We ran DFT-r2SCAN on ordered Sc₀.₅In₀.₅N [R3̄m] and found that its relative energy E_rel (reference: P3m1 ordering) is 9.276 meV atom⁻¹.

We ran PBE+U on Fe₂V₄O₁₃ [Fmmm] and found that its magnetic moment per atom is 0.53 μB per atom.

We ran PET-OMAD-S+D3(BJ) (machine-learned potential) on rhombohedral LaGaO₃ and found that its lowest zone-centre optic mode frequency (negative when imaginary) is 96.03 cm^-1.

We ran DFT-PBE on a sheet of In6TeSSe4 (+3.2% uniaxial strain in its plane, at right angles to a shortest lattice vector, other dimensions held) (remark: doubtful) and found that its E_vac − E_CBM is 4.59 eV.

We ran DFT-PBE on m-ZrO₂ and found that its calculated energy gap is 3.72 eV. As measured, it has a band gap of 5.5 eV.

When Cu₂SnP₂Cl₂ [Fmm2] (uniaxial [001] strain of +2.4%) is calculated with PBE+D3(BJ), the unit-cell edge length a is 6.137 angstrom, the unit-cell edge length b is 7.759 angstrom, the c is 12.27 angstrom, the crystal density is 4.306 g/cm3, the average distance from each atom to its closest neighbor is 2.334 angstrom and the shortest bond length from P to its first coordination sphere is 2.129 angstrom.

We ran DFT-PBE on Zn3SiO5 [P4/nmm] (+0.5% biaxial strain in the (001) plane) and found that its ε_⊥ (normal to the (001) plane) is -0.512 %.

We ran PBE+D3(BJ) on Sb₂Te₃ [R3̄m] and found that its unit-cell edge length a is 4.275 angstrom, its c is 29.84 angstrom, its crystal density is 6.605 g/cm3, its average distance from each atom to its closest neighbor is 3.034 angstrom, its shortest bond length from Sb to its first coordination sphere is 3.005 angstrom and its longest center-to-vertex distance in the Sb coordination polyhedron is 3.152 angstrom. In the lab, it shows a = 4.25 Å (hexagonal cell) and a density of 6.5 g/cm³ (rhombohedral).

When AgAlSeS [I2₁2₁2₁] is calculated with MACE-MPA-0 (machine-learned potential), the incompressibility is 53 GPa.

When HfZr₂Nb₂N₅ [R3m] (uniaxial [0001] strain of +0.5%) is calculated with DFT-PBE, the density of states N(E) averaged over approximately E_F ± 0.2 eV is 0.361 states/eV per atom, the E_strain is 0.226 meV atom⁻¹ and the σ_uniaxial (tensile > 0) is 1.439 GPa.

When ordered Sn₀.₅Ge₀.₂₅Si₀.₂₅ [P4̄m2] is calculated with PBE+D3, the lowest zone-centre optic mode frequency (negative when imaginary) is 57.59 cm^-1.

When rhombohedral WS₂ is calculated with PET-OMAD-S+D3(BJ) (machine-learned potential), the atomic volume is 16.5 Å³ per atom. As measured, it has a volume of 17.74 Å³/atom (diffraction).

We ran DFT-PBEsol on Sc₂TaNbO₈ [C2] and found that its formation energy from the elements is -3.20 eV/atom.

We ran SCAN on Si and found that its atomic volume is 20.1 Å³ per atom. Measurements on it find a volume of 20.02 Å³/atom (diffraction).

We ran r2SCAN+D3(BJ) on ordered GaSe₀.₆₂₅S₀.₃₇₅ [P3m1] (-1% (0001) biaxial strain) and found that its calculated energy gap is 1.75 eV.

We ran DFT-r2SCAN on beta-ThSi₂ and found that its atomic volume is 20.4 Å³ per atom. Measurements on it find a volume of 19.35 Å³/atom (diffraction).

We ran DFT-PBEsol on half-Heusler YPtBi (uniaxial [001] strain of -0.8%) and found that its E_strain is 0.569 meV atom⁻¹ and its σ_uniaxial (tensile > 0) is -0.938 GPa.

When ZrCrS₂ [Pmm2] (at the lattice parameters of ZrWS₂) is calculated with DFT-PBE, the average distance from each atom to its closest neighbor is 2.531 angstrom and the ⟨d_NN⟩ (Cr site, 6-fold coordination) is 2.510 angstrom.

We ran PBE+D3(BJ) on WMoS₃Se [P3m1] (uniaxial [0001] strain of -1.5%) and found that its E_strain is 1.064 meV atom⁻¹ and its σ_uniaxial (tensile > 0) is -1.141 GPa.

When Ga₃Al₃P₅As [P3m1] is calculated with MACE-MPA-0 (machine-learned potential), the lowest zone-centre optic mode frequency (negative when imaginary) is 47.98 cm^-1.

When KLiAu₂S₂ [Amm2] (+1.6% (001) biaxial strain, out-of-plane dimension fixed) is calculated with PET-MAD-S 1.6+D3(BJ) (machine-learned potential), the E_strain is 1.829 meV atom⁻¹ and the ⟨σ_∥⟩ (tension positive) is 0.735 GPa.

We ran LAK on Zr₃NbO₈ [Pmmm] (remark: doubtful: it includes the strain energy of another functional's geometry) and found that its formation energy from the elements is -3.46 eV/atom.

We ran DFT-PBEsol on Mg₂Zn₃S₄Se [R3m] (+1.5% (0001) biaxial strain) and found that its ε_⊥ (normal to the (0001) plane) is -1.160 %.

We ran PET-OMat-S (machine-learned potential) on ordered Mg₀.₇₅Zn₀.₂₅O [P4̄3m] (-1.5% (001) biaxial strain) and found that its E_strain is 2.100 meV atom⁻¹ and its ⟨σ_∥⟩ (tension positive) is -1.882 GPa.

We ran DFT-PBEsol on InGe [Pm3̄m] (remark: doubtful: the cell is unstable against strain in DFT) and found that its elastic tensor component C11 is 51.52 GPa, its elastic tensor component C12 is 66.59 GPa and its elastic tensor component C44 is 13.66 GPa.

We ran rSCAN on In2GeSiO7 [Cm] (remark: doubtful) and found that its hole effective mass (harmonic mean over directions) is 2.181 m_0.

When Li₂Sn₂O₅ [Ccc2] (+1.5% axial strain along [010] at fixed cross-section) is calculated with PBE+D3(BJ), the conduction-band effective mass is 0.43 m_0.

We ran PET-OMat-S (machine-learned potential) on Li₂NiW₂O₈ [P1̄] (-1% (010) biaxial strain) and found that its E_strain is 1.487 meV atom⁻¹ and its ⟨σ_∥⟩ (tension positive) is -2.222 GPa.

We ran r2SCAN+D3(BJ) on ordered Si₀.₂₅Ge₀.₇₅C [P4̄3m] (uniaxial [001] strain of +1%) and found that its conduction-band effective mass is 0.37 m_0.

We ran DFT-r2SCAN on HfZr₆TiN₈ [P2/m] (uniaxial [010] strain of +3%) and found that its unit-cell edge length a is 5.524 angstrom, its unit-cell edge length b is 3.304 angstrom, its c is 10.55 angstrom, its crystal density is 7.747 g/cm3, its average distance from each atom to its closest neighbor is 2.248 angstrom and its shortest bond length from N to its first coordination sphere is 2.211 angstrom.

When ordered AlP₀.₂₅As₀.₇₅ [Pmm2] is calculated with DFT-PBEsol, the formation energy from the elements is -0.47 eV/atom.

When MnBr₂ [P3̄m1] is calculated with DFT-PBE (remark: not the ground state), the maximum local spin moment is 4.471 μB. Experiment gives MnBr2 (P-3m1) an ordered moment of 5 μB (trigonal, for Mn, 1.35 K).